## MgCdZnTe3 (P3m1), (11-20) surface, 9.1 Å film
PBE results
average nearest-neighbor distance: 2.714 angstrom
separation of the film's two opposite outermost atomic planes: 7.521 angstrom
shortest interatomic contact: 2.626 angstrom

## copper zinc oxide CuZnO2 (P3m1), (11-20)-oriented surface, 4.8 Å film
PBEsol results
vacuum work function: 5.5 eV

## (001)-oriented rock-salt aluminum nitride surface, 16.2 Å film
PBE+D4 results
ionisation energy: 4.8 eV
experimental value: AlN (P63mc): ionisation energy 9.5 eV (air-exposed epitaxial film, unchanged after sputter and anneal, synchrotron ARUPS)

## titanium palladium silicide TiPdSi2 (P2_1/m), (010)-oriented surface, 7.0 Å film
vdW-DF-cx results
vacuum work function: 4.4 eV

## (11-20)-oriented wurtzite gallium antimonide surface (P6_3mc), 12.8 Å film
PBE+D3 results
remark: doubtful: it includes the strain energy of another functional's geometry
E_surf: 0.6 J m⁻²

## ordered Cd0.5Zn0.5O (P3m1), neutral O monovacancy (next to 3 Cd and 1 Zn), 36-atom cell, from the pure elements
PBE results
formation energy E_f: 2.0 eV

## ordered Al0.5Ga0.5N (P4/mmm)
LDA results
mean atomic volume: 9 Å³ per atom

## holmium scandium antimonide HoScSb2 (R-3m), (11-20)-oriented surface, 4.2 Å film
PBEsol results
calculated bandgap: 0.0 eV

## cubic potassium hexachlorostannate
PBEsol results
formation enthalpy: -1.5 eV/atom
experimental value: formation enthalpy -1482 kJ/mol (cubic)

## Fe5Ni intermetallic (Cmmm), (010)-oriented surface, 5.9 Å film
PBEsol results
E_surf: 2.8 J m⁻²

## ordered InTe0.5Se0.5 (R3m), two-dimensional (2D) nanosheet, 2 layers
r2SCAN+D3(BJ) results
average nearest-neighbor distance: 2.742 angstrom
z_max − z_min of the atomic positions: 14.10 angstrom
average interlayer spacing: 8.667 angstrom

## β-indium monoselenide, substitutional As impurity at the Se site, 1 in 16
r2SCAN+D3(BJ) results
remark: doubtful
total spin magnetic moment of the cell: 0.222 μ_B
largest local spin magnetic moment μ_spin: 0.047 μ_B

## Si5C3Ge2 (C2)
PET-MAD-S 1.6 (machine-learned potential) results
formation enthalpy: 0.1 eV/atom

## InCr2FeO4Cl4, two-dimensional (2D) nanosheet
PBE results
remark: not the ground state
largest local spin magnetic moment μ_spin: 3.667 μ_B
E_mix (reference: InCr3O4Cl4 and InFe3O4Cl4 sheets of the same type): 6.574 meV/atom

## (111)-oriented fcc iridium surface (Fm-3m), 11.2 Å film
PET-MAD-S 1.6 (machine-learned potential) results
E_surf: 2.5 J m⁻²

## GeSi2N4 (Cc)
PBEsol results
calculated largest eigenvalue gap in the neighborhood of the Fermi level: 3.058 eV
calculated HOMO-LUMO gap: 3.058 eV

## cadmium cobalt tin oxide CdCoSn2O6 (R3)
SevenNet-0 (machine-learned potential) results
bulk elastic modulus: 138 GPa

## (11-20)-oriented ordered In0.25Ga0.25Al0.5P surface (P3m1), 9.8 Å film
PBEsol results
electron affinity: 4.0 eV

## barium cadmium phosphide BaCd2P2 (P-3m1), (10-11)-oriented surface, 10.3 Å film
PBE+D4 results
ionisation energy: 3.6 eV

## SnGeSb4Se8 (Cm), sheet, 1 layer
HSE06@PBE results
remark: doubtful: the step to a band edge, which was taken from another method's bands, may not hold here
calculated smallest direct gap: 0.482 eV

## β-tungsten diphosphide
revPBE results
DOS within ~0.2 eV of EF: 0.177 states/eV per atom

## Ru3Al intermetallic (Fm-3m)
LDA results
DOS within ~0.4 eV of EF: 1.227 states/eV per atom

## antifluorite Li2Te (Fm-3m)
PBE results
mean atomic volume: 23 Å³ per atom
experimental value: volume 22.93 Å³/atom (diffraction)

## Cu3Sn intermetallic (P6_3/mmc), (0001)-oriented surface, 6.5 Å film
PBEsol results
calculated bandgap: 0.0 eV
experimental value: bulk Cu3Sn (Cmcm): band gap 0 eV (metallic, no gap)